Relaxed structures from a DFT study of interstitial Mn in As2Te3 (C2/m)

They can include metastable forms and reference structures, such as a clean host or a free molecule. Learned potentials proposed many of the starting structures, and made any amorphous part.

A periodic cell (As20MnTe30, charge +3, atomic moments summing to 3.8 μB), relaxed in r2SCAN+rVV10 with forces of up to 0.11 eV/Å left:
51
Lattice="-0.8559 0 9.9521 7.3066 -10.0542 0.0239 7.3066 10.0542 0.0239" pbc="T T T"
Mn 7.31 -4.023 0.034
Te 5.411 -6.027 0.366
Te 5.409 -2.009 0.361
Te 12.695 0.022 0.417
Te 5.391 1.999 0.394
Te 5.401 6.032 0.456
As 2.834 -2.068 1.41
As 10.143 4.086 1.437
As 10.173 0.091 1.5
As 2.866 1.913 1.472
As 10.256 -4.027 1.619
Te 7.445 -8.072 2.724
Te 7.446 0.024 2.733
Te 7.447 4.03 2.697
Te 7.442 8.028 2.692
Te 7.382 -4.025 2.911
Te 3.583 -4.025 3.402
Te 3.606 -0.021 3.399
Te 10.909 2.027 3.417
Te 10.925 -2.006 3.474
Te 3.615 4.014 3.451
As 1.1 -0.031 4.184
As 8.407 2.038 4.217
As 8.401 6.033 4.239
As 8.437 -6.115 4.269
As 8.442 -1.934 4.271
As 5.306 -6.117 5.772
As 5.306 -1.928 5.768
As 5.339 2.042 5.83
As 5.354 6.037 5.806
As 12.656 -0.028 5.856
Te 10.169 -4.013 6.638
Te 2.823 -2.004 6.567
Te 10.151 -0.017 6.647
Te 2.835 2.034 6.617
Te 10.129 4.015 6.593
Te 6.367 -4.019 7.121
Te 6.306 -8.068 7.318
Te 6.306 0.028 7.309
Te 6.312 4.036 7.344
Te 6.308 8.034 7.353
As 3.495 -4.02 8.425
As 3.582 0.098 8.543
As 10.915 -2.072 8.636
As 10.878 1.918 8.569
As 3.61 4.081 8.602
Te 1.055 0.012 9.619
Te 8.351 6.029 9.587
Te 8.346 -6.039 9.675
Te 8.341 -2.017 9.672
Te 8.359 1.991 9.652

A periodic cell (As20MnTe30, charge +1, atomic moments summing to 3.7 μB), relaxed in r2SCAN+rVV10 with forces of up to 0.10 eV/Å left:
51
Lattice="-0.8559 0 9.9521 7.3066 -10.0542 0.0239 7.3066 10.0542 0.0239" pbc="T T T"
Te 5.38 -2.008 0.305
Te 5.395 5.99 0.333
Te 5.337 -5.986 0.365
Te 12.703 0.046 0.353
Te 5.333 1.967 0.368
As 10.315 -4.333 1.415
As 10.321 0.313 1.419
As 2.804 1.951 1.37
As 10.113 4.084 1.391
As 2.866 -2.011 1.483
Mn 9.36 -2.009 2.218
Te 7.395 -8.06 2.776
Te 7.399 4.036 2.779
Te 7.516 8.04 2.757
Te 7.28 -3.98 2.851
Te 7.284 -0.042 2.858
Te 3.629 -4.023 3.397
Te 3.624 0.001 3.401
Te 3.575 4.011 3.435
Te 10.882 2.025 3.461
Te 11.582 -2.013 3.561
As 1.142 0.023 4.247
As 8.365 -6.047 4.253
As 8.369 2.024 4.26
As 8.455 6.006 4.274
As 8.283 -2.015 4.406
As 12.494 -0.084 5.681
As 5.192 6.112 5.663
As 5.294 -6.025 5.809
As 5.208 -2.01 5.788
As 5.294 2.004 5.816
Te 2.775 2.049 6.539
Te 10.05 -4.01 6.633
Te 2.726 -2.011 6.617
Te 10.047 -0.012 6.631
Te 10.082 3.984 6.563
Te 6.224 8.044 7.217
Te 6.225 -8.03 7.299
Te 6.225 -4.002 7.306
Te 6.229 -0.022 7.306
Te 6.226 4.009 7.31
As 10.742 -2.012 8.523
As 10.929 2.046 8.523
As 3.62 3.988 8.5
As 3.537 -3.99 8.565
As 3.54 -0.03 8.563
Te 8.196 -2.015 9.498
Te 8.35 -6.04 9.646
Te 1.006 -0.017 9.617
Te 8.356 2.018 9.649
Te 8.307 6.048 9.642

A periodic cell (As20MnTe30, charge -1), relaxed in r2SCAN+rVV10:
51
Lattice="-0.8559 0 9.9521 7.3066 -10.0542 0.0239 7.3066 10.0542 0.0239" pbc="T T T"
Te 5.442 -6.079 0.342
Te 5.523 -2.003 0.332
Te 12.763 0.025 0.36
Te 5.418 2.013 0.367
Te 5.154 6.057 0.57
As 9.895 -3.976 1.312
As 10.211 4.029 1.315
As 2.959 -2.056 1.425
As 2.892 1.91 1.54
As 10.272 0.096 1.586
Te 7.454 4.001 2.601
Te 7.61 8.138 2.632
Te 7.558 0.023 2.727
Te 7.613 -7.986 2.873
Te 7.007 -3.988 2.852
Te 11.435 -2.099 3.45
Te 3.784 -0.005 3.381
Te 10.973 2.024 3.43
Te 3.57 -4.045 3.498
Mn 9.534 -3.879 3.613
Te 3.906 3.981 3.56
As 8.347 6.03 4.136
As 8.441 2.063 4.191
As 8.092 -2.17 4.318
As 1.29 0.026 4.252
As 8.77 -5.974 4.491
As 12.297 -0.319 5.479
As 5.253 6.01 5.696
As 5.527 -6.082 5.817
As 5.447 -1.991 5.803
As 5.048 2.142 5.792
Te 9.977 -3.931 6.309
Te 10.285 4.008 6.545
Te 2.905 -2.005 6.606
Te 9.965 -0.052 6.681
Te 2.584 2.002 6.765
Te 6.199 8.038 7.144
Te 6.328 -8.165 7.224
Te 6.452 -4.025 7.294
Te 6.305 0.08 7.26
Te 6.151 4.03 7.298
As 3.585 -0.068 8.518
As 10.979 2.014 8.458
As 3.773 -4.005 8.561
As 10.856 -1.863 8.671
As 3.554 3.952 8.754
Te 8.441 1.998 9.649
Te 8.481 6.048 9.572
Te 8.272 -1.922 9.658
Te 1.102 -0.048 9.667
Te 8.266 -6.052 9.774

A periodic cell (As20MnTe30, charge -1, atomic moments summing to 2.6 μB), relaxed in r2SCAN+rVV10:
51
Lattice="-0.8559 0 9.9521 7.3066 -10.0542 0.0239 7.3066 10.0542 0.0239" pbc="T T T"
Te 5.414 -6.066 0.395
Te 5.481 -1.989 0.426
Te 12.775 0.053 0.393
Te 5.425 2.011 0.356
Te 5.335 6.021 0.357
As 10.045 -3.996 1.022
As 10.131 4.017 1.309
As 2.919 -2.068 1.462
As 2.899 1.919 1.475
As 10.357 -0.054 1.706
Te 7.419 3.999 2.632
Te 7.488 8.088 2.619
Te 7.49 0.03 2.745
Te 6.977 -3.98 2.802
Te 7.564 -7.952 2.874
Te 3.694 -0.025 3.386
Te 3.537 -4.018 3.495
Te 11.256 -1.933 3.45
Te 10.966 2.058 3.461
Te 3.862 3.942 3.496
Mn 9.493 -3.905 3.607
As 8.321 6.037 4.131
As 1.175 -0.028 4.173
As 8.423 2.05 4.186
As 7.894 -2.108 4.331
As 8.771 -6.176 4.547
As 12.475 -0.004 5.628
As 5.227 2.024 5.793
As 5.27 6.015 5.766
As 5.516 -6.036 5.86
As 5.379 -2.035 5.889
Te 10.053 -3.958 6.514
Te 10.299 4.059 6.571
Te 2.831 -2.009 6.67
Te 10.056 0.017 6.657
Te 2.757 1.924 6.684
Te 6.263 8.114 7.128
Te 6.347 -8.163 7.218
Te 6.304 0.029 7.301
Te 6.268 4.024 7.261
Te 6.454 -4.012 7.388
As 10.865 2.02 8.522
As 3.73 -4.026 8.645
As 10.971 -1.855 8.599
As 3.573 -0.089 8.573
As 3.615 3.906 8.583
Te 8.32 -6.132 9.595
Te 8.383 -1.86 9.61
Te 8.375 2.023 9.602
Te 8.44 6.061 9.601
Te 1.063 -0.021 9.655

A periodic cell (As20MnTe30, charge -1, atomic moments summing to 3.9 μB), relaxed in r2SCAN+rVV10 with forces of up to 0.13 eV/Å left:
51
Lattice="-0.8559 0 9.9521 7.3066 -10.0542 0.0239 7.3066 10.0542 0.0239" pbc="T T T"
Te 5.503 -5.95 0.348
Mn 7.82 -4.243 0.429
Te 5.48 -1.983 0.393
Te 12.713 -0.014 0.399
Te 5.341 2.016 0.404
Te 5.25 5.997 0.408
As 2.775 1.89 1.339
As 2.916 -2.032 1.374
As 10.213 4.147 1.37
As 10.21 0.181 1.48
As 10.093 -4.008 1.7
Te 7.321 -8.114 2.64
Te 7.46 4.099 2.601
Te 7.396 7.998 2.583
Te 7.463 0.125 2.764
Te 7.364 -3.991 3.14
Te 3.571 -3.991 3.412
Te 3.503 0.001 3.378
Te 10.932 2.123 3.422
Te 3.466 3.975 3.36
Te 10.959 -1.917 3.544
As 0.985 -0.059 4.078
As 8.359 6.074 4.143
As 8.307 -6.266 4.237
As 8.41 2.18 4.162
As 8.488 -1.663 4.353
As 12.335 -0.164 5.57
As 5.426 -6.129 5.843
As 5.26 5.97 5.755
As 5.472 -1.954 5.884
As 5.466 2.05 5.852
Te 2.968 -1.98 6.528
Te 2.948 1.993 6.518
Te 10.077 -4.044 6.635
Te 10.24 4.042 6.61
Te 9.992 0.044 6.685
Te 6.298 -8.216 7.138
Te 6.203 8.044 7.085
Te 6.418 -4.015 7.336
Te 6.349 4.093 7.338
Te 6.393 0.073 7.377
As 3.646 -4.035 8.466
As 11.006 1.908 8.519
As 3.53 4.022 8.542
As 3.663 0.018 8.574
As 10.828 -2.102 8.661
Te 8.229 -6.364 9.332
Te 1.091 -0.088 9.527
Te 8.422 6.064 9.532
Te 8.441 2.053 9.632
Te 8.278 -1.888 9.669

A periodic cell (As20MnTe30, charge -3), relaxed in r2SCAN+rVV10 with forces of up to 0.13 eV/Å left:
51
Lattice="-0.8559 0 9.9521 7.3066 -10.0542 0.0239 7.3066 10.0542 0.0239" pbc="T T T"
Te 5.496 -1.99 0.215
Te 5.296 -6.084 0.285
Te 5.275 2.063 0.313
Te 5.248 6.102 0.429
Te 12.573 -0.107 0.461
As 2.642 2.029 1.209
As 9.964 4.03 1.225
As 2.994 -1.995 1.483
As 10.019 -4.02 1.609
As 10.087 -0.009 1.628
Mn 9.39 -2.003 2.673
Te 7.478 -8.12 2.768
Te 7.403 -3.971 2.78
Te 7.52 4.108 2.805
Te 7.79 8.038 2.827
Te 7.44 -0.046 2.927
Te 3.838 -4.087 3.228
Te 3.811 0.074 3.257
Te 10.982 1.998 3.348
Te 3.571 4.038 3.338
Te 11.731 -2.055 3.458
As 8.396 -5.98 4.221
As 1.399 0.067 4.266
As 8.521 1.983 4.28
As 8.762 5.957 4.325
As 8.59 -1.975 4.874
As 12.279 -0.144 5.446
As 4.942 6.109 5.494
As 5.375 -2.001 5.703
As 5.374 -6.177 5.812
As 5.463 2.162 5.857
Te 9.776 -3.961 6.445
Te 9.802 -0.056 6.386
Te 2.899 2.051 6.438
Te 2.837 -2.002 6.489
Te 10.131 4.009 6.493
Te 6.087 8.023 6.968
Te 6.237 -4.016 7.239
Te 6.36 -8.096 7.289
Te 6.265 0 7.266
Te 6.408 4.088 7.378
As 3.532 -3.976 8.446
As 3.527 0.007 8.461
As 10.699 -2.053 8.75
As 10.822 1.984 8.736
As 3.512 4.024 8.668
Te 8.217 -6.183 9.425
Te 0.986 -0.105 9.548
Te 8.213 2.122 9.467
Te 8.292 6.143 9.587
Te 8.131 -2.014 9.819

A periodic cell (As20MnTe30, charge +5), relaxed in r2SCAN+rVV10:
51
Lattice="-0.8559 0 9.9521 7.3066 -10.0542 0.0239 7.3066 10.0542 0.0239" pbc="T T T"
Te 5.434 -6.084 0.332
Te 5.486 2.058 0.303
Te 5.384 6.077 0.303
Te 5.433 -2.008 0.401
Te 12.699 -0.021 0.379
As 10.084 -4.05 1.193
As 10.132 0.06 1.246
As 2.935 1.964 1.31
As 10.159 4.111 1.259
As 3.045 -2.025 1.543
Te 7.531 -4.007 2.803
Te 7.515 -0.027 2.781
Te 7.58 3.939 2.837
Te 7.726 -7.934 2.994
Te 10.965 -2.026 3.193
Te 3.793 -4.084 3.402
Te 3.951 0.062 3.405
Te 11.113 2.002 3.43
Te 3.937 4.096 3.429
Te 7.311 7.95 3.492
As 8.68 -5.866 4.338
As 8.527 -2.014 4.289
As 8.555 1.892 4.292
As 8.671 5.757 4.429
As 1.646 0.346 4.601
Mn 5.408 7.996 4.96
As 12.08 0.265 5.336
As 4.805 5.729 5.44
As 5.202 -5.974 5.681
As 5.162 -2.038 5.678
As 5.179 1.899 5.65
Te 9.817 0.014 6.637
Te 2.657 1.986 6.59
Te 9.838 -3.96 6.684
Te 2.74 -2.042 6.695
Te 10.07 3.983 6.698
Te 6.207 -8.224 6.959
Te 6.173 4.028 7
Te 6.192 -4.03 7.221
Te 6.17 -0.037 7.213
Te 6.318 8.307 7.183
As 10.983 -1.948 8.417
As 3.589 -0.082 8.541
As 3.641 -4.044 8.562
As 10.971 2.019 8.592
As 3.713 4.046 8.65
Te 8.406 -1.991 9.511
Te 8.37 2.094 9.535
Te 8.39 -6.144 9.561
Te 1.063 -0.004 9.721
Te 8.377 6.107 9.686

A periodic cell (As20MnTe30, charge +5, atomic moments summing to 3.8 μB), relaxed in r2SCAN+rVV10:
51
Lattice="-0.8559 0 9.9521 7.3066 -10.0542 0.0239 7.3066 10.0542 0.0239" pbc="T T T"
Mn 7.308 -4.023 0.025
Te 5.394 -6.024 0.342
Te 5.404 -2.016 0.346
Te 12.712 0.029 0.401
Te 5.411 1.991 0.388
Te 5.451 6.046 0.396
As 2.809 -2.055 1.396
As 2.841 1.918 1.433
As 10.107 4.053 1.433
As 10.149 0.085 1.455
As 10.326 -4.016 1.573
Te 7.445 -8.052 2.694
Te 7.446 0.003 2.705
Te 7.469 4.021 2.712
Te 7.474 8.031 2.702
Te 7.41 -4.027 2.887
Te 3.594 -4.02 3.343
Te 3.578 -0.002 3.365
Te 10.887 2.006 3.397
Te 3.655 3.983 3.418
Te 10.955 -1.989 3.456
As 1.075 -0.01 4.197
As 8.388 2.013 4.23
As 8.443 6.031 4.247
As 8.467 -6.113 4.255
As 8.46 -1.94 4.261
As 5.299 -6.106 5.741
As 5.288 -1.933 5.745
As 5.31 6.031 5.746
As 12.677 0.002 5.795
As 5.37 2.02 5.776
Te 2.798 -1.969 6.565
Te 10.178 0.006 6.628
Te 2.873 2.01 6.619
Te 10.11 4.001 6.573
Te 10.164 -4.025 6.665
Te 6.346 -4.019 7.114
Te 6.316 -8.046 7.301
Te 6.306 0.007 7.301
Te 6.282 4.032 7.294
Te 6.282 8.039 7.282
As 3.436 -4.025 8.424
As 3.615 0.094 8.55
As 10.96 -2.039 8.591
As 10.92 1.926 8.57
As 3.648 4.064 8.583
Te 1.046 0.019 9.597
Te 8.356 1.98 9.624
Te 8.312 6.024 9.606
Te 8.359 -6.027 9.659
Te 8.367 -2.022 9.664

A periodic cell (As20MnTe30, charge +7), relaxed in r2SCAN+rVV10 with forces of up to 0.16 eV/Å left:
51
Lattice="-0.8559 0 9.9521 7.3066 -10.0542 0.0239 7.3066 10.0542 0.0239" pbc="T T T"
Te 5.392 -2.004 0.177
Te 5.457 -5.914 0.364
Te 12.992 0.024 0.408
Te 5.466 1.874 0.353
Te 5.645 6 0.368
As 2.896 1.941 1.347
As 10.447 -4.047 1.393
As 10.473 0.018 1.388
As 10.193 4.066 1.37
As 2.53 -2.03 1.464
Mn 9.187 -2.006 2.092
Te 7.459 -7.967 2.635
Te 7.452 3.917 2.606
Te 7.442 8.034 2.734
Te 7.405 -3.89 2.805
Te 7.402 -0.118 2.799
Te 3.549 0.045 3.337
Te 3.647 4.227 3.332
Te 3.526 -4.112 3.366
Te 10.955 1.804 3.355
Te 10.979 -1.98 3.89
As 8.458 -6.007 4.189
As 1.087 0.113 4.184
As 8.45 1.978 4.182
As 8.357 5.892 4.193
As 8.346 -2.01 4.441
As 5.264 -2.015 5.646
As 5.355 -6.119 5.742
As 5.312 2.103 5.716
As 12.788 0.035 5.945
As 5.426 5.999 5.899
Te 2.82 -2.017 6.526
Te 2.842 2.114 6.555
Te 10.195 3.913 6.61
Te 10.228 -4.137 6.696
Te 10.263 0.095 6.651
Te 6.279 -4.031 7.174
Te 6.257 0.027 7.154
Te 6.365 -7.992 7.405
Te 6.33 3.972 7.374
Te 5.847 8.033 7.754
As 10.601 -2.009 8.346
As 3.658 -4.046 8.399
As 3.648 0.012 8.385
As 11.089 2.061 8.701
As 3.763 3.973 8.683
Te 1.072 0.018 9.581
Te 8.384 5.984 9.591
Te 8.443 -5.781 9.685
Te 8.467 1.745 9.664
Te 7.3 -2.002 9.788

A periodic cell (As20MnTe30, charge +7, atomic moments summing to 2.5 μB), relaxed in r2SCAN+rVV10:
51
Lattice="-0.8559 0 9.9521 7.3066 -10.0542 0.0239 7.3066 10.0542 0.0239" pbc="T T T"
Te 5.412 -5.996 0.341
Te 5.419 -2.037 0.349
Te 5.409 6.037 0.332
Te 12.707 0.022 0.387
Te 5.401 2.001 0.355
As 2.771 -2.063 1.443
As 2.846 1.875 1.438
As 10.269 -4.017 1.52
As 10.154 0.128 1.47
As 10.066 4.067 1.493
Te 7.472 -8.074 2.723
Te 7.467 0.027 2.714
Te 7.516 4.02 2.698
Te 7.524 8.043 2.686
Te 7.404 -4.028 2.816
Te 3.594 -4.021 3.358
Te 10.949 -1.975 3.398
Te 3.608 -0.008 3.364
Te 10.911 2.016 3.395
Te 3.653 3.985 3.37
As 8.485 -6.112 4.224
As 8.467 -1.936 4.222
As 1.121 -0.015 4.238
As 8.424 2.016 4.263
As 8.439 6.037 4.268
As 5.363 -6.088 5.795
As 5.342 -1.961 5.79
As 12.668 0 5.792
As 5.352 2.026 5.76
As 5.337 6.031 5.753
Te 10.163 -4.017 6.601
Te 2.843 -2.001 6.576
Te 10.165 0.042 6.601
Te 2.853 1.972 6.578
Te 10.164 4.012 6.599
Te 6.473 -4.018 7.162
Te 6.327 -8.062 7.325
Te 6.316 0.02 7.303
Te 6.223 4.018 7.338
Te 6.231 8.048 7.331
As 3.376 -4.033 8.533
As 10.934 -2.07 8.542
As 3.625 0.094 8.541
As 3.61 4.087 8.529
As 10.919 1.914 8.567
Te 1.044 0.013 9.589
Te 8.348 1.991 9.618
Te 8.249 6.026 9.65
Te 8.286 -6.014 9.662
Te 8.294 -2.035 9.671
Mn 6.427 -4.02 9.949

A periodic cell (As20MnTe30, charge -2, atomic moments summing to 1.9 μB), relaxed in r2SCAN+rVV10 with forces of up to 0.10 eV/Å left:
51
Lattice="-0.8559 0 9.9521 7.3066 -10.0542 0.0239 7.3066 10.0542 0.0239" pbc="T T T"
Te 5.529 -1.995 0.27
Te 5.31 -6.024 0.351
Te 12.651 -0.044 0.371
Te 5.286 2.016 0.362
Te 5.287 6.059 0.354
As 2.657 1.987 1.219
As 9.971 4.06 1.23
As 10.153 -4.215 1.471
As 3.02 -2.001 1.501
As 10.255 0.227 1.474
Mn 9.44 -1.977 2.498
Te 7.38 -8.131 2.716
Te 7.415 4.093 2.743
Te 7.724 8.026 2.671
Te 7.367 -3.913 2.912
Te 7.394 -0.11 3.001
Te 3.726 -4.078 3.33
Te 3.689 0.048 3.357
Te 10.923 2.024 3.415
Te 3.535 4.023 3.392
Te 11.794 -2.044 3.48
As 8.313 -6.043 4.17
As 1.204 0.029 4.181
As 8.402 2.047 4.214
As 8.559 6.004 4.217
As 8.534 -1.939 4.815
As 12.295 -0.127 5.492
As 5.012 6.089 5.54
As 5.335 -2.007 5.756
As 5.428 -6.13 5.863
As 5.454 2.123 5.881
Te 9.863 -3.985 6.54
Te 9.83 -0.068 6.471
Te 2.901 2.042 6.489
Te 10.191 3.999 6.533
Te 2.828 -2.009 6.567
Te 6.104 8.034 7.003
Te 6.266 -3.987 7.288
Te 6.272 -0.022 7.295
Te 6.332 -8.113 7.36
Te 6.358 4.072 7.418
As 3.578 -3.957 8.497
As 10.677 -2.06 8.532
As 3.573 -0.027 8.507
As 3.617 3.95 8.613
As 10.984 2.098 8.652
Te 8.216 -6.157 9.469
Te 8.24 2.092 9.497
Te 1.004 -0.105 9.576
Te 8.31 6.134 9.599
Te 8.193 -2.019 9.688

A periodic cell (As20MnTe30, atomic moments summing to 3.1 μB), relaxed in r2SCAN+rVV10 with forces of up to 0.10 eV/Å left:
51
Lattice="-0.8559 0 9.9521 7.3066 -10.0542 0.0239 7.3066 10.0542 0.0239" pbc="T T T"
Te 5.45 2.014 0.341
Te 5.403 -6.075 0.37
Te 5.465 -1.985 0.379
Te 12.752 0.052 0.393
Te 5.333 6.037 0.374
As 10.078 -3.986 1.089
As 10.162 3.996 1.348
As 2.944 -2.056 1.464
As 2.946 1.92 1.453
As 10.337 -0.059 1.675
Te 6.965 -3.957 2.735
Te 7.493 0.05 2.717
Te 7.454 4.01 2.713
Te 7.527 8.068 2.686
Te 7.595 -8 2.844
Te 3.747 -0.006 3.384
Te 3.593 -4.023 3.472
Te 11.207 -1.947 3.453
Te 10.986 2.029 3.451
Te 3.86 3.944 3.503
Mn 9.457 -3.924 3.637
As 1.24 -0.045 4.211
As 8.469 2.034 4.239
As 8.396 6.038 4.215
As 7.847 -2.079 4.304
As 8.752 -6.25 4.509
As 12.561 -0.002 5.709
As 5.409 -6.05 5.793
As 5.309 -2.011 5.808
As 5.206 2.045 5.767
As 5.275 6.038 5.753
Te 10.069 -3.959 6.534
Te 10.096 0.004 6.641
Te 10.214 4.042 6.589
Te 2.787 -2.006 6.665
Te 2.747 1.959 6.685
Te 6.246 4.035 7.248
Te 6.259 8.078 7.209
Te 6.314 -8.093 7.253
Te 6.377 -4.02 7.271
Te 6.3 0.005 7.267
As 3.576 -0.069 8.542
As 10.828 2.002 8.535
As 3.696 -4.017 8.615
As 10.941 -1.862 8.586
As 3.632 3.943 8.583
Te 8.38 -6.094 9.62
Te 8.384 -1.893 9.609
Te 8.357 2.034 9.615
Te 8.443 6.048 9.645
Te 1.082 -0.012 9.65

A periodic cell (As20MnTe30, atomic moments summing to 4.5 μB), relaxed in r2SCAN+rVV10:
51
Lattice="-0.8559 0 9.9521 7.3066 -10.0542 0.0239 7.3066 10.0542 0.0239" pbc="T T T"
Te 5.531 -2.008 0.232
Te 12.483 -0.012 0.394
Te 5.173 6.041 0.373
Te 5.383 -5.965 0.457
Te 5.381 1.948 0.458
As 10.043 -4.441 1.392
As 10.052 0.422 1.394
As 2.805 1.812 1.359
As 10.115 4.225 1.383
As 2.945 -2.006 1.468
Mn 9.113 -2.009 2.49
Te 7.703 8.04 2.604
Te 7.383 -8.157 2.736
Te 7.387 4.131 2.734
Te 7.22 -4.065 3.013
Te 7.217 0.041 3.02
Te 3.647 -4.05 3.416
Te 11.703 -2.009 3.401
Te 3.641 0.03 3.415
Te 10.839 2.058 3.396
Te 3.531 3.97 3.368
As 1.128 -0.014 4.231
As 8.317 -6.12 4.259
As 8.316 2.098 4.26
As 8.44 6.044 4.254
As 8.83 -2.009 5.148
As 4.909 6.205 5.435
As 12.216 -0.161 5.472
As 6.328 -2.013 5.56
As 5.35 -6.048 5.815
As 5.366 2.026 5.824
Te 3.029 -2.014 6.496
Te 9.745 -4.063 6.559
Te 9.742 0.043 6.569
Te 2.812 2.019 6.57
Te 10.106 4.01 6.605
Te 6.052 8.044 6.98
Te 6.146 -8.081 7.286
Te 6.388 -4.085 7.31
Te 6.39 0.053 7.32
Te 6.147 4.064 7.298
As 3.593 -3.815 8.416
As 3.593 -0.202 8.408
As 3.665 3.75 8.644
As 10.651 -2.014 8.724
As 10.969 2.286 8.668
Te 8.255 -6.231 9.593
Te 8.134 -2.02 9.646
Te 1.05 -0.109 9.586
Te 8.261 2.205 9.588
Te 8.359 6.142 9.61

A periodic cell (As20MnTe30, charge +2, atomic moments summing to 4.5 μB), relaxed in r2SCAN+rVV10:
51
Lattice="-0.8559 0 9.9521 7.3066 -10.0542 0.0239 7.3066 10.0542 0.0239" pbc="T T T"
Mn 7.307 -4.02 0.04
Te 5.382 -6.055 0.402
Te 5.386 -1.979 0.411
Te 12.694 0.001 0.411
Te 5.388 2.013 0.39
Te 5.407 6.027 0.401
As 2.873 1.939 1.447
As 10.274 -4.024 1.538
As 2.826 -2.049 1.453
As 10.175 0.069 1.478
As 10.13 4.059 1.49
Te 7.444 -8.064 2.696
Te 7.456 0.014 2.727
Te 7.461 4.031 2.743
Te 7.457 8.032 2.729
Te 7.378 -4.022 2.91
Te 3.595 -4.015 3.42
Te 10.933 -2.001 3.439
Te 3.586 -0.012 3.415
Te 10.917 2.022 3.442
Te 3.618 4.004 3.417
As 8.451 -6.113 4.243
As 1.087 -0.001 4.204
As 8.422 2.012 4.241
As 8.464 -1.945 4.258
As 8.432 6.035 4.268
As 5.287 -6.108 5.79
As 5.301 -1.936 5.788
As 12.64 0.001 5.832
As 5.349 2.014 5.807
As 5.318 6.034 5.774
Te 10.155 -4.022 6.622
Te 2.831 -1.994 6.601
Te 10.144 -0.012 6.625
Te 2.851 2.019 6.6
Te 10.123 4.012 6.628
Te 6.371 -4.024 7.128
Te 6.297 -8.061 7.329
Te 6.307 0.018 7.331
Te 6.294 4.034 7.305
Te 6.289 8.034 7.304
As 3.477 -4.019 8.504
As 10.928 -2.047 8.585
As 3.578 0.072 8.566
As 10.876 1.942 8.593
As 3.618 4.056 8.552
Te 8.368 -6.061 9.63
Te 8.368 -1.981 9.639
Te 1.059 -0.001 9.625
Te 8.343 6.029 9.637
Te 8.36 2.014 9.66

A periodic cell (As20MnTe30, charge +4, atomic moments summing to 3.2 μB), relaxed in r2SCAN+rVV10:
51
Lattice="-0.8559 0 9.9521 7.3066 -10.0542 0.0239 7.3066 10.0542 0.0239" pbc="T T T"
Mn 7.308 -4.022 0.031
Te 5.411 -6.039 0.371
Te 5.411 -2.011 0.371
Te 12.693 0.017 0.421
Te 5.391 1.995 0.397
Te 5.41 6.036 0.43
As 2.832 -2.059 1.413
As 10.142 4.067 1.444
As 10.148 0.091 1.483
As 2.844 1.921 1.458
As 10.283 -4.021 1.619
Te 7.435 -8.069 2.721
Te 7.437 0.025 2.72
Te 7.465 4.029 2.715
Te 7.466 8.038 2.713
Te 7.4 -4.024 2.893
Te 3.582 -4.015 3.386
Te 3.588 0.003 3.387
Te 10.891 2.011 3.418
Te 3.638 4 3.441
Te 10.941 -1.991 3.47
As 1.09 -0.014 4.21
As 8.391 2.024 4.237
As 8.453 -6.118 4.265
As 8.45 -1.931 4.266
As 8.415 6.033 4.257
As 5.299 -6.122 5.774
As 5.291 -1.925 5.77
As 12.669 -0.014 5.835
As 5.352 2.025 5.805
As 5.339 6.035 5.788
Te 2.804 -1.989 6.577
Te 10.168 -0.004 6.648
Te 2.857 2.012 6.634
Te 10.114 4 6.593
Te 10.17 -4.026 6.658
Te 6.349 -4.022 7.132
Te 6.315 -8.07 7.33
Te 6.31 0.024 7.315
Te 6.286 4.026 7.327
Te 6.289 8.035 7.332
As 3.465 -4.025 8.422
As 10.918 -2.055 8.628
As 3.603 0.088 8.559
As 10.906 1.921 8.585
As 3.614 4.071 8.603
Te 1.057 0.016 9.617
Te 8.341 6.03 9.616
Te 8.342 -6.035 9.664
Te 8.342 -2.004 9.667
Te 8.361 1.998 9.65

A periodic cell (As20MnTe30, charge +2, atomic moments summing to 4.5 μB), relaxed in r2SCAN+rVV10 with forces of up to 0.10 eV/Å left:
51
Lattice="-0.8559 0 9.9521 7.3066 -10.0542 0.0239 7.3066 10.0542 0.0239" pbc="T T T"
Te 5.432 -6.052 0.355
Te 5.433 -2.035 0.356
Te 12.645 0.005 0.392
Te 5.345 1.958 0.373
Te 5.37 6.015 0.355
As 10.059 -4.045 1.193
As 2.946 -2.082 1.382
As 10.111 0.097 1.4
As 2.809 1.868 1.377
As 10.253 4.052 1.408
Te 7.42 -4.044 2.675
Te 7.412 -8.05 2.751
Te 7.412 -0.041 2.761
Te 7.498 4.086 2.765
Te 7.498 7.94 2.758
Mn 5.316 6.01 3.19
Te 3.771 -4.041 3.346
Te 10.916 -1.904 3.442
Te 3.564 -0.021 3.421
Te 10.873 1.983 3.439
Te 3.61 3.862 3.426
As 8.402 -5.995 4.21
As 8.406 -2.099 4.215
As 1.074 -0.014 4.22
As 8.387 1.977 4.244
As 8.646 6.012 4.297
As 5.278 1.968 5.744
As 5.325 -6.043 5.769
As 5.334 -2.039 5.779
As 12.568 0.004 5.756
As 5.177 6.01 5.865
Te 9.983 -4.046 6.609
Te 2.838 -2.032 6.561
Te 10.081 0.01 6.631
Te 2.791 1.956 6.606
Te 10.137 3.998 6.586
Te 6.266 3.971 7.237
Te 6.258 8.056 7.229
Te 6.283 -8.069 7.255
Te 6.315 -4.047 7.272
Te 6.293 -0.017 7.268
As 3.587 -4.043 8.496
As 10.846 -1.906 8.539
As 3.542 3.872 8.522
As 3.608 -0.034 8.559
As 10.909 2.002 8.586
Te 8.331 -6.099 9.582
Te 8.331 -1.994 9.583
Te 1.062 -0.096 9.583
Te 8.364 2.061 9.608
Te 8.385 6.01 9.614
